Calculated properties

Zr3TlN [Pm-3m], (211) surface by r2SCAN → E_surf 1.65 J m-2
tetragonal GeSiS4 [I-4] by r2SCAN → lattice contribution to the thermal conductivity at room temperature, maximized over direction (Boltzmann equation, r2SCAN functional) 11.09 W/(m·K)
NdNiBi [F-43m] by r2SCAN+rVV10 (remark: 4f levels left out) → calculated Eg 0.42 eV
cubic Ca12Be17O29 [F-43m] by r2SCAN → ε∞ (r2SCAN) 2.77
orthorhombic TiWB [Cmcm] by r2SCAN, with independent particles → film extinction coefficient at 193 nm 2.69, n_film(193 nm) 1.68, thickness for OD 3 at 193 nm 40 nm
GdCuO2 [R-3m] by r2SCAN+U → mass density 6.54 g cm⁻³, formation energy ΔEcp relative to the most competing phases 19 meV/atom
triclinic magnesium pyroborate [P-1] by HSE06 → phonon thermal conductivity in the direction of highest conductivity at room temperature from HSE06 Boltzmann transport calculations 11.13 W/(m·K)
trigonal SrCu2GeS4 [P3_221] by Boltzmann equation in r2SCAN → fraction of the phonon thermal conductivity carried by interband tunneling at room temperature (r2SCAN BTE) 12.00 %, anisotropy factor κ_lat(max)/κ_lat(min) at room temperature from the BTE with the r2SCAN meta-GGA 1.07, lattice thermal conductivity along the least conductive direction at room temperature (BTE, r2SCAN) 1.66 W/(m·K), mean relative spectral width of the phonon modes at room temperature from Boltzmann transport theory at the r²SCAN level 4.30 %, avg. lattice thermal conductivity (LTC) at room temperature with the r2SCAN meta-GGA 1.73 W/(m·K)
orthorhombic Co5Cu [Amm2] by phonons alone in PBEsol, with the spins held in order, at 300 K → phonon-limited electron mean free path at room temperature 49.9 nm, phonon contribution to the electrical resistivity at room temperature 3.10 μΩ-cm
MgCdSn2P4 [I-4] by r2SCAN+rVV10 → mean atomic volume 25.0 A^3/atom
beta-Ga2Se3 [Cc] by r2SCAN+rVV10 → mean atomic volume 24.6 A^3/atom; vs experiment: volume 24.56 Å³/atom (diffraction)
rhombohedral Sr2CuGa [R3m] by r2SCAN → incompressibility 21 GPa
spinel MgIn2O4 [Fd-3m] by r2SCAN → r2SCAN-BTE κl ∥ a at room temperature 24.61 W/(m·K), lattice thermal cond. κ_latt ∥ b (T = 300 K, r2SCAN, Boltzmann eq.) 24.61 W/(m·K), lattice thermal conductivity along the c axis at room temperature (BTE, r2SCAN) 24.61 W/(m·K), mean free path above which phonons carry half of the heat at room temperature (Boltzmann transport, r²SCAN) 245.5 nm, isotopically pure average lattice thermal conductivity at room temperature (r2SCAN, BTE) 24.70 W/(m·K), four-phonon (4ph) share of scattering among the phonons responsible for heat transport at room temperature from the Peierls–Boltzmann equation in r2SCAN 5.0 %
LaGeSbO6 [P312] by r2SCAN → mean atomic volume 13.3 A^3/atom
orthorhombic Pd2Bi [Cmc2_1] by r2SCAN+rVV10 → net spin moment 0.00 μ_B/atom
Co5Al3 [P4/mmm] by r2SCAN → maximum magnetic moment on an individual atom 2.17 μB, saturation magnetisation μ_0M_s 0.68 T, absolute value of the spin polarization at EF 23 %, min(E_non-FM) − EFM 9 meV per magnetic atom
cubic lanthanum aluminate(211) slab by r2SCAN → ionization potential (IP) 6.50 eV
orthorhombic LuMgCrS4(110) slab [Imma] by r2SCAN → E_surf 0.58 J m-2
hexagonal KCuTe(11-24) slab [P6_3/mmc] by r2SCAN → E_surf 0.34 J m-2
Cu2MnSe4 [Imma] by r2SCAN → calculated Eg 0.00 eV
Ti2Cr2C3 [R-3m] by r2SCAN → heat of formation -0.55 eV atom⁻¹
monoclinic gallium telluride [C2/m] by HSE06 → calculated Eg 1.68 eV; vs experiment: band gap 1.66 eV (298 K)
SrCa4O5 [C2/m] by r2SCANh, of the electrons alone, at long wavelengths → linear birefringence 0.001, refractive index 1.841
orthorhombic CdSnSe [Cmme] by r2SCAN+rVV10 → CIELAB a* − b* -0.3